B1 YN, +1.2% shear deformation between [001] and [110] by r2SCAN+rVV10 → calculated smallest direct gap 0.915 eV [experimental value: unstrained YN (Fm-3m): smallest direct gap 1.45 eV (powder, optical absorption edge)]
Ba2ScRuO6 [Fm-3m] by DFT-r2SCAN (remark: not the ground state) → formation energy -2.8 eV per atom
Pt7Ni2 [P-31m], at 7.5 GPa by vdW-DF-cx → density of states within about 0.2 eV of the Fermi level 1.607 states/eV per atom, spin polarisation near the Fermi level -38.06 %, largest spin moment on one atom 0.825 μB
In5As4Sb [I-4] by DFT-r2SCAN → lattice constant a 9.795 Å, lattice constant c 6.199 Å, density 5.559 g/cm³, mean distance to the nearest neighbour 2.664 Å
PdIrGe [P4/nmm] by MS-PBEl → volume 15 Å³ per atom
NbPt2Cu [Pmmm] by SCAN → density of states within about 0.2 eV of the Fermi level 0.472 states/eV per atom, mean Fermi velocity 6.046 10⁵ m/s
GaAl3AsSb3 [Amm2], at 1 GPa by PET-OMAD-S (machine-learned potential) → lowest optical phonon at the zone centre (negative if imaginary) 43.73 cm⁻¹
TaNi5 [Cmmm] by EAM (force field) → volume 12 Å³ per atom